Compound, Symmetry, Case, expt., Method, Remark, Result
AlBi₂FeO₆, #146, +1.5% biaxial strain in the (0001) plane, -, PBE, -, εzz (z normal to the (0001) plane) -0.697 %
copper monoselenide, #131, -, "CuSe (hexagonal CuSe, P63/mmc): highest zone-centre phonon = 262 cm⁻¹ (powder, micro-Raman spectroscopy)", MACE-MPA-0 (machine-learned potential), without LO-TO splitting, highest Γ-point phonon frequency 218 cm⁻¹
CoCu, #156, -1% biaxial strain in the (0001) plane, -, PBE, -, D(E) averaged from about 0.2 eV below to about 0.2 eV above EF 0.708 states/eV per atom; spin polarization P close to the Fermi level -51.77 %; maximum local spin moment 1.678 Bohr magnetons; strain energy per atom 3.397 meV atom⁻¹; average of the two in-plane principal stresses (tension taken as positive) -4.135 GPa
O₈TiZr₃, #21, -0.75% biaxial strain in the (100) plane, -, PBEsol, -, calculated band-gap energy 2.92 eV
GeMoO₄, #65, -, -, LDA, -, D(E) averaged from about 0.4 eV below to about 0.4 eV above EF 0.435 states/eV per atom; maximum local spin moment 0.372 Bohr magnetons
CsCl-type RbI, Pm-3m, +1% biaxial strain in the (001) plane, unstrained RbI (Fm-3m): volume = 49.47 Å³/atom (diffraction), RPBE, -, atomic volume 51.6 Å³ per atom
SSe₃Sn₂, #6, +0.8% uniaxial strain along [001], -, PET-OMAD-S+D3(BJ) (machine-learned potential), -, atomic volume 22.8 Å³ per atom
Mn3AgN, P-4m2, -1.5% biaxial strain in the (001) plane, -, PBE, -, net magnetization 0.00 μB/atom
H₄TiZr, #12, "-3% biaxial strain in the (001) plane, other dimensions held", -, PBE, -, nearest-neighbor distance averaged over all atoms 1.914 angstrom; shortest Zr–neighbor distance in the first coordination shell 1.996 angstrom; longest center-to-vertex distance in the Zr coordination polyhedron 2.067 angstrom
Mo₄S₄SeTe₃, #6, +1% biaxial strain in the (001) plane, -, LDA, -, reciprocal of the direction-averaged inverse hole effective mass 1.091 m₀
Ag₃Au₃Sn₂, #160, -, -, PBEsol, -, a-axis lattice constant 4.719 angstrom; unit cell dimension c 23.03 angstrom; mass density 12.92 g/cm3; nearest-neighbor distance averaged over all atoms 2.863 angstrom
rhombohedral antimony, -, "+2% biaxial strain in the (0001) plane, other dimensions held", "unstrained Sb (rhombohedral beta-antimony, R-3m): highest zone-centre phonon = 150.1 cm⁻¹ (Raman microscopy)", MACE-MPA-0 (machine-learned potential), without LO-TO splitting, highest Γ-point phonon frequency 161 cm⁻¹
ClGe₂N, -, "2D form, +2% biaxial strain in its plane", -, SCAN, -, calculated band-gap energy 0.83 eV
BNbRu, #189, -, -, PBE, -, mass density 9.188 g/cm3; nearest-neighbor distance averaged over all atoms 2.363 angstrom; a-axis lattice constant 6.304 angstrom; unit cell dimension c 3.226 angstrom; average distance from the Ru site to its 12 nearest neighbors 2.599 angstrom
As₂BaPd₂, #139, started as C2/m, -, PW91, doubtful: it includes the strain energy of another functional's geometry, relative total energy (P4/mmm phase taken as zero) -12.89 meV atom⁻¹
As₂Ge₃P₄Si₃, -, "2D form, +2% biaxial strain in its plane", -, HSE06@PBE, -, calculated band-gap energy 2.23 eV
ZrC, P63mc, -, "ZrC (Fm-3m): volume = 12.98 Å³/atom (298 K, diffraction)", LDA, -, atomic volume 14.4 Å³ per atom
W2NbCN2, Pm, -, -, MACE-MPA-0 (machine-learned potential), -, atomic volume 11.2 Å³ per atom
MoO₆W, #4, +1.6% biaxial strain in the (001) plane, -, PBE0@PBE, -, calculated band-gap energy 3.59 eV
Al₄AuGe₂Nd, #166, -, -, PBE, -, atomic volume 20.8 Å³ per atom
beta-tin(IV) nitride, #176, -, -, PBE, doubtful: the gap is so narrow that the bands may be inverted, electron effective mass 0.09 m₀
LiBiO3, R-3c, -, LiBiO3 (Pccn): band gap = 1.63 eV, HSE06@PBE, -, calculated band-gap energy 1.50 eV
Ba₃O₉Ti₂Zr, #99, -2% biaxial strain in the (001) plane, -, SCAN, -, atomic volume 13.3 Å³ per atom
GaInSe₃, -, "2D form, -2% uniaxial strain in its plane, at right angles to a shortest lattice vector", -, PET-MAD-S 1.6 (machine-learned potential), -, strain energy per atom 2.422 meV atom⁻¹; 2D uniaxial stress σ (positive in tension) -1.481 N/m